Calculated properties

monoclinic hexaindium heptasulfide in No. 11
functional: PBEsol
formation energy from the elements: -0.6 eV atom⁻¹

A15 Nb3Pb in Pm-3n
functional: vdW-DF3-opt2
formation energy from the elements: 0.1 eV atom⁻¹
experiment: formation enthalpy = -41.6 kJ/mol (high-temperature direct synthesis calorimetry)

xenotime YPO4 in I41/amd
functional: r2SCANh
formation energy from the elements: -3.3 eV atom⁻¹

monoclinic Nb2Cs3AsSe11 in No. 9
functional: rVV10
formation energy from the elements: -0.8 eV atom⁻¹